Compound; Space group; System; Functional; Calculated minimum direct band gap [eV]; measured
CsNa2BiBr6; R3; -; HSE06; 4.520; -
wurtzite ZnTe; -; +1.2% shear deformation between [11-20] and [0001]; HSE06; 2.263; ZnTe (P63mc): band gap = 2.3 eV (nanostructure, micro-photoluminescence of single nanowires at room temperature)
Fr2Ga2Bi2O; C2/m; -; HSE06; 0.619; -
zircon-type ZrSiO4; -; biaxially strained by +1.5% in the (110) plane; HSE06; 6.671; -